Calculated properties

1. ordered MgS0.8Te0.2 [No. 166], neutral V_{Mg} defect (site 2 of 3), calculated in a cell of 30 atoms: GGA-PBE electronic density of states near the Fermi level (within about 0.4 eV) 0.147 states/eV per atom
2. HfSe2Te2Zr [No. 156]: GGA-PBE electronic density of states near the Fermi level (within about 0.4 eV) 0.181 states/eV per atom
3. MoO2S2W [No. 187], biaxially strained by -1% in the ordered crystal's own (0001) plane: GGA-PBEsol electronic density of states near the Fermi level (within about 0.4 eV) 0.136 states/eV per atom
4. Hf2SSeTe2 [No. 156], La_{Hf} defect (site 2 of 4), on 1 of 12 sublattice sites: PBE+D3(BJ) electronic density of states near the Fermi level (within about 0.4 eV) 0.229 states/eV per atom
5. TaWSe4 [P-6m2], Nb substituting for W, 1 in 4: DFT-LDA (remark: doubtful) electronic density of states near the Fermi level (within about 0.4 eV) 0.496 states/eV per atom
6. Mo2CrN3 [P-6m2], Sb substituting for Mo, 25% Sb: DFT-LDA electronic density of states near the Fermi level (within about 0.4 eV) 0.506 states/eV per atom
7. intermetallic Hf4Al3 [No. 65], Cd_{Al} defect, on 1 of 12 sublattice sites: GGA-PBE electronic density of states near the Fermi level (within about 0.4 eV) 0.491 states/eV per atom
8. MoSiC2 [R3m], Ga substituting for Si, 1 in 7: GGA-PBE (remark: doubtful: the average over energy may be far from the value at the Fermi level itself, and can even change the other way) electronic density of states near the Fermi level (within about 0.4 eV) 0.437 states/eV per atom
9. β-MnO2 [P42/mnm]: DFT-LDA electronic density of states near the Fermi level (within about 0.4 eV) 0.276 states/eV per atom, maximum local spin moment 2.582 μ_B [experiment: ordered moment 2.34 μB (for Mn)]
10. WMoN2 [P3m1], neutral N vacancy (site 4 of 4), under -2% of biaxial strain in the (0001) plane, 32-atom cell: PW91 electronic density of states near the Fermi level (within about 0.4 eV) 0.380 states/eV per atom
11. scandium titanium nitride (ScTiN2) [No. 166]: PW91 electronic density of states near the Fermi level (within about 0.4 eV) 0.300 states/eV per atom
12. cobalt nickel silicide (Co3NiSi8) [No. 69], Fe_{Co} defect (site 2 of 2), on 1 of 6 sublattice sites: GGA-PBE electronic density of states near the Fermi level (within about 0.4 eV) 0.331 states/eV per atom
13. lutetium titanium boride (LuTiB4) [No. 71]: GGA-PBEsol electronic density of states near the Fermi level (within about 0.4 eV) 0.226 states/eV per atom, ħω_p (directional average) 5.134 eV, orientation-averaged ρλ product 12.24 10⁻¹⁶ Ω m², excess enthalpy over a mechanical mixture of P6/mmm LuB2 and P6/mmm TiB2 61.27 meV atom⁻¹
14. strontium chromium nitride (Sr3CrN3) [No. 176]: GGA-PBEsol electronic density of states near the Fermi level (within about 0.4 eV) 0.285 states/eV per atom
15. C5GeSi5Sn [No. 8]: GGA-PBE electronic density of states near the Fermi level (within about 0.4 eV) 0.093 states/eV per atom
16. intermetallic Mg3Al4 [No. 12]: optB86b-vdW electronic density of states near the Fermi level (within about 0.4 eV) 0.389 states/eV per atom
17. NiAs-type PtSb [No. 194]: GGA-PBE electronic density of states near the Fermi level (within about 0.4 eV) 0.469 states/eV per atom
18. tungsten vanadium sulfide (WVS4) [No. 38], at a (10-10) biaxial strain of -3%: r2SCAN+rVV10 electronic density of states near the Fermi level (within about 0.4 eV) 0.179 states/eV per atom, spin polarisation of the electronic states near the Fermi level -37.60 %, maximum local spin moment 0.779 μ_B
19. intermetallic LiSr4Mg [No. 97], neutral V_{Mg} defect, calculated in a cell of 24 atoms: GGA-PBEsol electronic density of states near the Fermi level (within about 0.4 eV) 1.168 states/eV per atom
20. ordered InP0.5Sb0.5 [No. 156], Hg_{In} defect (next to 1 P and 3 Sb), on 1 of 18 sublattice sites: GGA-PBEsol electronic density of states near the Fermi level (within about 0.4 eV) 0.113 states/eV per atom
21. tungsten hafnium vanadium oxide (WHf2VO8) [No. 21]: TPSS electronic density of states near the Fermi level (within about 0.4 eV) 0.433 states/eV per atom, spin polarisation of the electronic states near the Fermi level 80.34 %, maximum local spin moment 2.012 μ_B
22. cobalt nickel silicide (CoNi3Si8) [No. 166], As_{Si} defect (site 3 of 4), 4.17% As-doped: GGA-PBEsol electronic density of states near the Fermi level (within about 0.4 eV) 0.252 states/eV per atom
23. CHfNZr [No. 160]: optB88-vdW electronic density of states near the Fermi level (within about 0.4 eV) 0.238 states/eV per atom
24. C2NbSi [No. 115], B_{C} defect, on 1 of 16 sublattice sites: GGA-PBEsol (remark: doubtful) electronic density of states near the Fermi level (within about 0.4 eV) 0.520 states/eV per atom
25. intermetallic FePdNi2 [No. 123], neutral Ni_{Pd} defect, calculated in a cell of 32 atoms: GGA-PBEsol electronic density of states near the Fermi level (within about 0.4 eV) 0.869 states/eV per atom, spin polarisation of the electronic states near the Fermi level -61.45 %, total magnetization of the cell 38.09 μ_B, maximum local spin moment 3.050 μ_B
26. spinel iron chromium sulfide: r2SCAN meta-GGA electronic density of states near the Fermi level (within about 0.4 eV) 0.372 states/eV per atom, spin polarisation of the electronic states near the Fermi level 99.25 %, maximum local spin moment 3.260 μ_B [experiment: ordered moment 4.2 μB (powder, for Fe, neutron diffraction)]
27. MoRh [R-3m], Pt substituting for Rh, under -1% of biaxial strain in the (0001) plane ({111} on the underlying cubic axes), 1 in 16: r2SCAN+rVV10 electronic density of states near the Fermi level (within about 0.4 eV) 0.900 states/eV per atom
28. hafnium titanium carbide (Hf2TiC3) [No. 164]: GGA-PBEsol electronic density of states near the Fermi level (within about 0.4 eV) 0.154 states/eV per atom
29. SrHg [Pm-3m], In substituting for Hg, 1 in 16: WC electronic density of states near the Fermi level (within about 0.4 eV) 0.607 states/eV per atom
30. silver copper selenide (Ag2Cu3Se4) [No. 215], neutral V_{Ag} defect (site 2 of 2), calculated in a cell of 36 atoms: GGA-PBE electronic density of states near the Fermi level (within about 0.4 eV) 0.704 states/eV per atom
31. rhodium iridium oxide (RhIrO4) [No. 31]: r2SCAN meta-GGA electronic density of states near the Fermi level (within about 0.4 eV) 0.496 states/eV per atom
32. ordered Ta2.5Nb0.5B2 [No. 83]: GGA-PBEsol electronic density of states near the Fermi level (within about 0.4 eV) 0.290 states/eV per atom